{"compound": "monoclinic Mg4BiPN6", "space_group": "Cm, no. 8", "method": "PET-OMat-S+D3(BJ) (machine-learned potential)", "remark": "without LO-TO splitting", "ω_max(Γ) [cm-1]": 903}
{"compound": "cubic Mg6SnO8 (magnesium tin oxide)", "space_group": "Fm-3m, no. 225", "method": "DFT-r2SCAN", "atomic volume [Å³ per atom]": 10.4}
{"compound": "cubic intermetallic CaScZn4", "space_group": "F-43m, no. 216", "method": "TPSS", "mean density of states in a window of roughly ±0.2 eV centred on EF [states/eV per atom]": 0.501}
{"compound": "orthorhombic Mg3HfTi2Zr3Pd3", "space_group": "Cmm2, no. 35", "method": "PET-OMat-S (machine-learned potential)", "vt (polycrystal) [km s⁻¹]": 2.174, "Debye temperature from elastic constants [K]": 269.7}
{"compound": "SrNb2O6", "space_group": "C2/m", "method": "MACE-MPA-0+D3(BJ) (machine-learned potential)", "Debye temperature from elastic constants [K]": 407.1}
{"compound": "YNiB2", "space_group": "Amm2", "system": "+0.75% uniaxial strain along [100]", "method": "DFT-PBEsol", "atomic volume [Å³ per atom]": 13.4}
{"compound": "orthorhombic TaW3CN3", "space_group": "Pmm2, no. 25", "system": "on the lattice of VW3CN3", "method": "DFT (LDA)", "mean density of states in a window of roughly ±0.2 eV centred on EF [states/eV per atom]": 0.340}
{"compound": "tetragonal PtS (platinum sulfide)", "space_group": "P42/mmc, no. 131", "system": "-3% biaxial strain in the (100) plane", "measured": "unstrained PtS (P42/mmc): volume 18.36 Å³/atom (diffraction)", "method": "DFT-r2SCAN", "atomic volume [Å³ per atom]": 18.0}
{"compound": "tetragonal ordered K1.5Na0.5Te", "space_group": "P-4m2, no. 115", "method": "DFT-HSE06", "atomic volume [Å³ per atom]": 42.6}
{"compound": "AuPd2In", "space_group": "P4/mmm", "method": "DFT-PBEsol", "atomic volume [Å³ per atom]": 16.2}
{"compound": "BaPdCdGa", "space_group": "R3m", "method": "DFT-HSE06", "lowest zone-center optical phonon frequency (negative if imaginary) [cm-1]": 60.11}
{"compound": "CdZnSeTe", "space_group": "I212121", "system": "at 4 GPa", "method": "MS0", "theoretical electronic band gap [eV]": 1.13}
{"compound": "orthorhombic CdZn2Te3 (cadmium zinc telluride)", "space_group": "C2221, no. 20", "method": "Stillinger-Weber (force field)", "Hill-averaged shear modulus GH [GPa]": 20.58, "modulus of elasticity (Hill average) [GPa]": 54.32, "Hill-averaged Poisson ratio": 0.320, "longitudinal sound speed in the polycrystalline material [km s⁻¹]": 3.676, "vt (polycrystal) [km s⁻¹]": 1.892, "Debye temperature from elastic constants [K]": 202.7}
{"compound": "Y2GeS", "space_group": "R-3m", "method": "DFT-PBEsol", "bulk modulus B0 [GPa]": 79}
{"compound": "cubic intermetallic NaAu", "space_group": "Fm-3m, no. 225", "method": "LC-ωPBE", "atomic volume [Å³ per atom]": 26.6}
{"compound": "rhombohedral Sr4N2HI", "space_group": "R-3m, no. 166", "method": "optB88-vdW", "electron effective mass m* [m_0]": 0.74}